Computed values

1. GeBiSbTe4, 2D form, uniaxially strained in-plane by -2%, normal to a shortest lattice vector: HSE06 theoretical VBM–CBM gap 0.56 eV
2. K2Ca2AsSb [P4mm]: MACE-MPA-0 (machine-learned potential) VRH shear modulus G 12.37 GPa, modulus of elasticity (Hill average) 31.77 GPa, single-crystal elastic constant C11 46.90 GPa, single-crystal elastic constant C12 9.59 GPa, single-crystal elastic constant C13 17.49 GPa, single-crystal elastic constant C33 38.51 GPa
3. YTaO4 [P-4m2], at 4 GPa: HSEsol theoretical VBM–CBM gap 3.86 eV [measured: YTaO4 (phase not stated) at ambient pressure: optical gap = 5.0 eV (luminescence excitation spectrum)]
4. HfSiO4 [F-43m], on the lattice of TiSiO4: PBEsol (remark: without LO-TO splitting) ω_max(Γ) 1251 cm^-1 [measured: unstrained HfSiO4 (I41/amd): highest zone-centre phonon = 1022 cm⁻¹ (powder, Raman spectroscopy)]
5. Ba2SrHf3O9 [Cmmm]: PBEsol ρ_calc 8.189 g/cm^3, average nearest-neighbor distance 2.230 Å, a-axis lattice constant 5.842 Å, b 17.51 Å, lattice parameter c 4.129 Å, average distance from the Hf site to its 6 nearest neighbors 2.065 Å
6. GaIn3O6 [Pm], +1% uniaxial strain along [100]: PBEsol maximum first-shell O–neighbour separation r_max 2.307 Å, mean strain normal to the load axis -0.365 %
7. Al6NP5 [C222]: PBE mh* (harmonic average over directions) 0.691 m_0
8. ZrAg [R-3m]: r2SCAN near-Fermi-level density of states (DOS, window half-width ≈ 0.2 eV) 1.010 states/eV per atom, average Fermi velocity 3.975 10⁵ m/s, energy per atom referenced to the P4/nmm structure 262.7 meV per atom